First-principles data

SnSi11 [Cm] by GFN1-xTB (tight binding) => cell volume per atom 22.6 Å^3/atom
β-Si3N4, +1.6% (0001) biaxial strain by GGA-PBEsol => energy difference ΔE with respect to the unstrained lattice 8.903 meV per atom, mean in-plane stress σ∥ (positive = tensile) 8.540 GPa
CaAgMnF6 [C2/c] by r²SCAN => magnetization M 0.45 μ_B/atom
ordered AlSe0.5S0.5 [R3m], R3m ordered phase, 0% dissimilar pairs by PET-OMAD-S+D3(BJ) (machine-learned potential) => cell volume per atom 21.8 Å^3/atom
CsPbCl2Br perovskite [P4/mmm], -2.4% (100) biaxial strain by GGA-PBE => energy difference ΔE with respect to the unstrained lattice 8.077 meV per atom, mean in-plane stress σ∥ (positive = tensile) -1.433 GPa
vacancy-ordered double perovskite Cs2PtCl6, +1.5% (001) biaxial strain by WC => calculated electronic band gap 1.98 eV; vs expt.: unstrained Cs2PtCl6 (Fm-3m): optical gap 2.16 eV (powder)
CsRbSbTlCl6 [F-43m] by WC => calculated electronic band gap 1.16 eV
SrMn2BiO6 [I4mm] by r2SCAN+rVV10 => average DOS within approximately ±0.2 eV of the Fermi level 0.110 states/eV per atom, spin polarization near the Fermi level 100 %, largest single-site spin moment (m_max) 2.944 μB